Computed values

With r2SCAN+D3(BJ)-ATM, we obtain for Zn₃MoO₆ [R3] ((0001)-plane biaxial strain: +2%) a static permittivity of 27.
With r2SCAN meta-GGA, we obtain for AgGaGeSe₄ [I4̄] (+2.4% [100] uniaxial strain, lateral dimensions fixed) a static permittivity of 10.
Calculations on BaSiCl₆ [Fm3̄m] with r2SCAN meta-GGA yield a static permittivity of 7.
Calculations on Cs2K2OI2 [I4/mmm] with r2SCAN meta-GGA yield a static permittivity of 6.
Calculations on M'-LuTaO4 [P2/c] (+2.4% biaxial strain in the (100) plane, other dimensions held) with r2SCAN meta-GGA yield a static permittivity of 24. When unstrained LuTaO4 (M'-type fergusonite, P2/a, P2/c) is measured, the static permittivity is 16.2 (ceramic, 300 K, infrared reflectivity fit).
With DFT (PBEsol), we obtain for Rb₃K₂AgSb₂ [R3̄m] (remark: doubtful) a static permittivity of 14.
With DFT (PBEsol), we obtain for magnesium orthovanadate [Cmce] ((001)-plane biaxial strain: +0.5%) a static permittivity of 10. In the lab, unstrained Mg3V2O8 (orthorhombic, Cmce) shows a static permittivity of 9.1 (ceramic, at microwave frequency).
Calculations on Cs₂SnZn₂Te₄ [C2/m] with DFT (PBEsol) (remark: doubtful) yield a static permittivity of 20.
Calculations on Sr₂Cu₂SSeF₂ [P4mm] with r2SCAN meta-GGA yield a static permittivity of 12.
Calculations on Cu₂ZnHfS₄ [I4̄2m] (ε_biax = +1.6% in the (001) plane, all other strains zero) with r2SCAN meta-GGA yield a static permittivity of 10.
Calculations on AgCu₂PS₄ [Pmn2₁] with r2SCAN meta-GGA yield a static permittivity of 10.
Calculations on Y₂Ag₂SeS₃ [Cm] with DFT (PBEsol) yield a static permittivity of 14.
Calculations on chalcopyrite silver aluminum ditelluride (uniaxial strain ε = -0.8% along [110]) with DFT (PBEsol) (remark: doubtful) yield a static permittivity of 11.
With r2SCAN meta-GGA, we obtain for Na₂SiSeO₆ [R3] a static permittivity of 8.
With r2SCAN meta-GGA, we obtain for Sr₂CdSe₂F₂ [P4̄m2] (using the Ba₂CdSe₂F₂ cell parameters) a static permittivity of 19.
With DFT (PBEsol), we obtain for MgHgO2 [R-3m] a static permittivity of 9.